Formula; Space group; System; Functional; Remark; Result; lab value
orthorhombic ordered In0.5Ga0.25Al0.25N; Ama2, No. 40; -; LAK; doubtful: it includes the strain energy of another functional's geometry; relative energy vs. I-4 ordering 30.34 meV atom⁻¹; -
HfTi3O8; C2/m; +1.5% uniaxial strain along [001], other dimensions held; GGA-PBE; -; "hole conductivity effective mass (directional harmonic mean) 3.673 m_e; strain-induced change in total energy 2.034 meV atom⁻¹; uniaxial tensile stress (negative in compression) 3.825 GPa"; -
tetragonal Fe2PCl; P-4m2, No. 115; -; PET-OMat-S (machine-learned potential); -; "C11 73.38 GPa; C12 -1.43 GPa; C13 0.46 GPa; C33 210.2 GPa; C44 24.77 GPa"; -
tetragonal Eu3In2O5F2; I4/mmm, No. 139; -; r²SCAN; -; E_f -2.71 eV/atom; -
triclinic PtSSe; P-1, No. 2; P-1 ordered phase, 54% dissimilar pairs; PET-OMAD-S (machine-learned potential); doubtful: it includes the strain energy of another functional's geometry; E_f -0.41 eV/atom; -
rhombohedral ordered Ge1.5Si1.5N4; R3, No. 146; -; PET-OMAD-S (machine-learned potential); -; "C44 101.5 GPa; νH 0.280; HV (empirical estimate) 17.42 GPa; polycrystalline longitudinal elastic wave velocity vl 8.952 km/s; polycrystalline shear wave velocity 4.950 km/s; Debye temperature from elastic wave velocities 751.4 K"; -
periclase (MgO); -; (001) in-plane biaxial strain of +2.4%; GLLB-SC; -; electron effective mass m* 0.40 m_e; -
B2 LiHg; -; -; r2SCAN+D3(BJ); -; bulk elastic modulus 41 GPa; -
monoclinic ordered Ba0.5Sr0.5TiO3; Cm, No. 8; (010) in-plane biaxial strain of -1.6%; MACE-MPA-0 (machine-learned potential); -; average volume per atom 12.6 Å^3/atom; -
rhombohedral Sb2Te3; R-3m, No. 166; -; MACE-MPA-0+D3(BJ) (machine-learned potential); without LO-TO splitting; maximum zone-center phonon frequency (no LO-TO splitting) 174 cm-1; highest zone-centre phonon = 165 cm⁻¹ (rhombohedral, Raman spectroscopy)
hexagonal TaCu5; P6322, No. 182; -; GGA-PBE; -; average volume per atom 13.0 Å^3/atom; -
emplectite (CuBiS2); -; -; RPBE; -; average volume per atom 24.0 Å^3/atom; volume = 21.85 Å³/atom (diffraction)
ThO2; Fm-3m; +2% biaxial strain in the (001) plane; r2SCAN+D3(BJ)-ATM; -; average volume per atom 15.0 Å^3/atom; unstrained ThO2 (Fm-3m): volume = 14.63 Å³/atom (diffraction)
zincblende MgTe; -; -; GGA-PBEsol; -; "length of lattice vector a 6.441 Å; density 3.777 g/cm^3; average nearest-neighbor distance 2.789 Å; smallest separation between any magnesium atom and another atom 2.789 Å"; "a = 6.42 Å (zincblende); MgTe (wurtzite, P63mc): density = 3.86 g/cm³ (calculated density)"
tetragonal Cs2SnCdI6; P4/m, No. 83; biaxially strained by +1.5% in the (100) plane, cell otherwise fixed; GGA-PBE; -; "hole conductivity effective mass (directional harmonic mean) 0.341 m_e; strain-induced change in total energy 2.266 meV atom⁻¹; mean in-plane stress σ∥ (positive = tensile) 0.536 GPa"; -
MnNiF4; Cmmm; -1% biaxial strain in the (001) plane; PET-OMat-S (machine-learned potential); -; average volume per atom 12.5 Å^3/atom; -
Mo2S3Se; -; sheet, -1.5% uniaxial strain along a shortest lattice vector; GGA-PBE; -; electron effective mass m* 0.54 m_e; -
orthorhombic Al3NP2; C222, No. 21; -; PBE0; doubtful: the step to a band edge, which was taken from another method's bands, may not hold here; calculated band gap Eg 1.49 eV; -
rhombohedral TiMo; R-3m, No. 166; at 1.5 GPa; r²SCAN; -; average volume per atom 16.1 Å^3/atom; -
cubic BaZrO3; Pm-3m; -; r²SCAN; -; E_f -3.60 eV/atom; formation enthalpy = -1779.5 kJ/mol (298 K)
rhombohedral Be3ZnS2Te2; R3m, No. 160; -; MACE-MPA-0 (machine-learned potential); -; "polycrystalline shear modulus in the Voigt-Reuss-Hill approximation 33.97 GPa; Hill-averaged Young's modulus 86.77 GPa; C11 112.2 GPa; C12 44.27 GPa; C13 34.36 GPa; C33 134.6 GPa"; -
Cu6SeTe5; P3m1; at 1.5 GPa; optB88-vdW; -; D(E) averaged from about 0.4 eV below to about 0.4 eV above EF 0.383 states/eV per atom; -
cubic LiPb2O6I; Fm-3m, No. 225; -; GGA-PBEsol; -; electron effective mass m* 0.85 m_e; -
tetragonal Pb2ScNbO6; P4/mmm, No. 123; -; MACE-MPA-0+D3(BJ) (machine-learned potential); -; average volume per atom 13.7 Å^3/atom; -
willemite-II Si3N4; I-43d, No. 220; (111) in-plane biaxial strain of -2.4%; GGA-PBEsol; -; electron effective mass m* 0.61 m_e; Si3N4 (amorphous): electron mass = 0.5 m_e (film, approximate value)
tetragonal Pb3ZrTi2O9; P4mm, No. 99; +3% uniaxial deformation along [110]; GGA-PBE; -; electron effective mass m* 0.91 m_e; -
monoclinic ZrTaVSi6; P2, No. 3; -; PET-OMAD-S (machine-learned potential); -; "polycrystalline shear modulus in the Voigt-Reuss-Hill approximation 110.0 GPa; Hill-averaged Young's modulus 267.2 GPa; νH 0.215; polycrystalline longitudinal elastic wave velocity vl 6.918 km/s; polycrystalline shear wave velocity 4.170 km/s; Debye temperature from elastic wave velocities 565.1 K"; -
hexagonal ordered W0.25Mo0.75Te2; P-6m2, No. 187; -; HSE06@PBE; -; calculated lowest direct bandgap 1.363 eV; -
cubic ordered In0.75Ga0.25P; P-43m, No. 215; -; PET-OMat-S (machine-learned potential); -; bulk elastic modulus 62 GPa; -
rhombohedral Ni3Fe; R-3m, No. 166; -; optB86b-vdW; -; net magnetization 1.05 μB/atom; Fe0.25Ni0.75 (Pm-3m): saturation moment per atom = 1.22 μB (single crystal, 300 K, atomically ordered, volume magnetization)
orthorhombic Hf4Zr3Mn; Pmm2, No. 25; under +2.25% shear between [001] and [010]; MACE-MPA-0 (machine-learned potential); -; "strain-induced change in total energy 0.773 meV atom⁻¹; τ 0.501 GPa"; -
trigonal IrCu2Ni; P3m1, No. 156; -; GGA-PBEsol; -; "D(E) averaged from about 0.2 eV below to about 0.2 eV above EF 1.124 states/eV per atom; electron spin polarization in an energy window around EF -31.70 %; maximum local spin moment 0.665 μB"; -